Computed values

r2SCAN predicts that the (100) surface of BaMgSnAs2 [Cmc21] (4.5 Å film) has an ionisation energy of 3.59 eV.
r2SCAN gives a thin film exposing the (110) face of TiV2 (about 9 Å thick, with Zr for the outermost Ti) a work function φ of 4.26 eV.
PBEsol gives a Zn-on-Mn substitution in L21 MnCo2Al (1 in 8) a density of states N(E) averaged over approximately E_F ± 0.4 eV of 0.783 states/eV per atom, a spin polarization P close to the Fermi level of 55.03 %, a net spin magnetisation per cell of 27.31 Bohr magnetons and a maximum atom-resolved spin moment of 2.654 Bohr magnetons.
r2SCAN gives B substituting for C (next to 3 Hf and 3 Zr) in Hf3ZrC2N2 [R3m] (1 in 8) a substitution energy E_sub of 1.03 eV.
r2SCAN gives SnGeSTe [Pm] a hole effective mass (harmonic mean over directions) of 0.268 m0.
HSE06+D3(BJ) gives a 2D sheet of TiSn4S8Se2 [C2/m] (1 layer) an electron affinity χ of 5.54 eV.
LAK gives a neutral H vacancy in a sheet of LiH2N (48-atom cell) a net spin magnetisation per cell of 1 Bohr magnetons.
LDA predicts that a neutral vacant Ni site (site 2 of 3) in Y2Ni4AuAs3 [P-4m2] (30-atom cell) has a density of states N(E) averaged over approximately E_F ± 0.4 eV of 0.609 states/eV per atom.
HSE06 gives BaCu2S2 [Pnma] a cell volume per atom of 19.6 Å3/atom. Experiment gives it a volume of 19.67 Å³/atom (diffraction).
PBEsol gives neutral Sn on the Pd site in Pd2CuSn [P4/mmm] (32-atom cell) a density of states N(E) averaged over approximately E_F ± 0.4 eV of 0.432 states/eV per atom.
LDA predicts that a P-on-Se substitution (3-fold site) in In3Se4 [R-3m] (1 in 16) has a density of states N(E) averaged over approximately E_F ± 0.4 eV of 0.145 states/eV per atom.
PBEsol predicts that a (010) film of Mn2GeO4 (about 14 Å thick, with Mg for the outermost Mn) has a work function φ of 3.73 eV.
r2SCAN gives a neutral B interstitial in Mg4Pt5Cu [P4/mmm] (40-atom cell) a density of states N(E) averaged over approximately E_F ± 0.4 eV of 0.218 states/eV per atom.
SCAN0 gives Li2TlAsSeS3 [Cm] a theoretical energy gap of 3.08 eV.
r2SCAN gives neutral Al on the Ti site in Ti2Cu3Al [P6_3/mmc] (36-atom cell) a density of states N(E) averaged over approximately E_F ± 0.4 eV of 0.603 states/eV per atom, a spin polarization P close to the Fermi level of 10.02 %, a net spin magnetisation per cell of 15.05 Bohr magnetons and a maximum atom-resolved spin moment of 1.181 Bohr magnetons.
PBEsol gives a neutral vacant Pt site (site 3 of 3) in Ca2MgPt4Al3 [P-4m2] (40-atom cell) a density of states N(E) averaged over approximately E_F ± 0.4 eV of 0.423 states/eV per atom.